Computed values

Calculations on the (10-10) surface of PbCa2F6 (P-3m1) (13.7 Å film) with PBEsol+D3(BJ) yield a calculated band gap of 4.76 eV. Calculations on a (110)-oriented surface of herzenbergite (tin(II) sulfide) (3.8 Å thick film) with PBE0@PBE yield a calculated band gap of 2.26 eV. Experimentally, bulk SnS (herzenbergite, Pnma) has a band gap of 1.1 eV (indirect). With GW (G₀W₀@PBE), we obtain for LiF (Fm-3m) a calculated band gap of 13.59 eV. In the lab, LiF (Fm-3m) shows a band gap of 13.7 eV (rock salt, mostly low-temperature values). Calculations on the (010) surface of Mg5S3Se2 (Cm) (4.1 Å film) with HSE06 yield a calculated band gap of 4.34 eV. With optB86b-vdW, we obtain for a two-dimensional crystal of CdI2-type vanadium ditelluride (layer count 3) a calculated band gap of 0.00 eV. With PBEsol, we obtain for a (001)-oriented surface of Ni (nickel) (5.2 Å thick film) a calculated band gap of 0.00 eV. In experiments on bulk Ni (Fm-3m), the band gap is 0 eV (a metal, no gap). With PBEsol, we obtain for HfGe<sub>2</sub>Si<sub>3</sub>N<sub>8</sub> (Pm) a calculated band gap of 2.63 eV. Calculations on TiHfSi<sub>2</sub> (Pmn2<sub>1</sub>) with LDA yield a calculated band gap of 0.00 eV. Calculations on a (110)-oriented surface of LiGaS<sub>2</sub> (lithium gallium sulfide) (I-42d) (10.0 Å thick film) with PBE yield a calculated band gap of 2.73 eV. Experiment gives bulk LiGaS2 (orthorhombic Pna21) a band gap of 4.15 eV (single crystal, optical absorption). With PBE, we obtain for the corundum-type indium sesquioxide (0001) surface (R-3c) (4.8 Å thick film) a calculated band gap of 1.25 eV. When bulk In2O3 (rhombohedral (corundum-type), from the matched diffraction card and hexagonal indexing, R-3c) is measured, the optical gap is 3.08 eV (powder, UV-visible absorption). Calculations on the GaIn<sub>4</sub>P<sub>4</sub>As (010) surface (Cm) (8.2 Å thick film) with PBE+D3(BJ) yield a calculated band gap of 1.29 eV. Calculations on the Ru<sub>2</sub>CSi (100) surface (P2<sub>1</sub>) (8.8 Å thick film) with PBE yield a calculated band gap of 0.00 eV. With PBEsol, we obtain for the (100) surface of GeSiO4 (Cmmm) (9.1 Å film) a calculated band gap of 2.58 eV. With HSE06@PBE, we obtain for the B1 yttrium mononitride (001) surface (4.9 Å thick film) a calculated band gap of 1.81 eV. Measurements on bulk YN (Fm-3m) find a band gap of 1.5 eV. With PBEsol, we obtain for the (11-20) surface of wurtzite AlAs (P63mc) (12.0 Å film) a calculated band gap of 1.49 eV. When bulk AlAs (phase not stated) is measured, the band gap is 2.2 eV (at 0 or 4 K). With PBE+rVV10L, we obtain for PbSeO3 (P21/m) a calculated band gap of 2.75 eV. In experiments on PbSeO3 (P21/m), the band gap is 3.17 eV. Calculations on MgHg3O4 (P3m1) with r2SCAN+D4 yield a calculated band gap of 0.00 eV. With HSE06@PBE, we obtain for a (10-10)-oriented surface of CsCdBr<sub>3</sub> (caesium cadmium bromide) (P6<sub>3</sub>/mmc) (19.8 Å thick film) a calculated band gap of 4.10 eV. Experimentally, bulk CsCdBr3 (P63/mmc) has an optical gap of 4.1 eV (experimental value quoted from earlier work). Calculations on the Si<sub>3</sub>Ge<sub>2</sub>Sn (100) surface (Imm2) (8.0 Å slab, dangling bonds saturated with H) with HSE06 yield a calculated band gap of 1.56 eV. Calculations on a (10-10)-oriented surface of MgS (magnesium sulphide) (P6<sub>3</sub>mc) (3.5 Å thick film) with r2SCAN yield a calculated band gap of 4.15 eV. Calculations on a thin film exposing the (010) face of SiO<sub>2</sub> (silicon dioxide) (about 9 Å thick, with selenium in place of the outermost oxygen) with HSE06 yield a calculated band gap of 1.73 eV. With r2SCAN, we obtain for the PbSi<sub>2</sub>Ge<sub>3</sub> (010) surface (Imm2) (6.1 Å thick film) a calculated band gap of 0.00 eV. With LDA, we obtain for the Pb<sub>2</sub>TeS (11-20) surface (R-3m) (4.4 Å thick film) a calculated band gap of 1.38 eV. Calculations on the half-Heusler CdLiAs (110) surface (11.2 Å thick film) with PBE yield a calculated band gap of 0.39 eV. With PBE, we obtain for the perovskite lanthanum scandate (001) surface (8.6 Å thick film) a calculated band gap of 3.49 eV. Measurements on bulk LaScO3 (Pnma) find a band gap of 6.0 eV (onset of optical conductivity). With optB86b-vdW, we obtain for the CsCl-type CuSc (110) surface (9.2 Å thick film) a calculated band gap of 0.00 eV. Experimentally, bulk CuSc (CsCl type, Pm-3m) has a band gap of 0 eV (a metal, no gap). With HSE06@PBE, we obtain for WAl<sub>6</sub>O<sub>12</sub> (R-3) a calculated band gap of 4.89 eV. With PBEsol, we obtain for the tetragonal AIS (110) surface (4.1 Å thick film) a calculated band gap of 2.01 eV. Experiment gives bulk AgInS2 (tetragonal chalcopyrite, I-42d) a band gap of 1.87 eV. Calculations on zincblende SiGe with GLLB-SC yield a calculated band gap of 0.96 eV. Experiment gives Si0.5Ge0.5 (alloy, amorphous) an optical gap of 1.45 eV (film, hydrogenated a-Si,Ge:H, about 50 at.% Ge, glow discharge, Tauc plot). With HSE06@PBE, we obtain for the (010) surface of GaAlAs2 (Cm) (10.0 Å film) a calculated band gap of 2.05 eV. With HSE06, we obtain for a two-dimensional crystal of 6H-cadmium(II) iodide (P3m1) (layer count 2) a calculated band gap of 3.31 eV. As measured, bulk CdI2 (phase not stated) has a band gap of 3.1 eV (bulk). With B3LYP, we obtain for luzonite-type GaIn<sub>3</sub>As<sub>4</sub> (P-43m) (remark: doubtful: the run may have ended in a false, metastable or unconverged electronic or spin state) a calculated band gap of 0.00 eV. Experimentally, In0.75Ga0.25As (alloy, F-43m) has a band gap of 0.57 eV (12 K, band-to-band photoluminescence peak).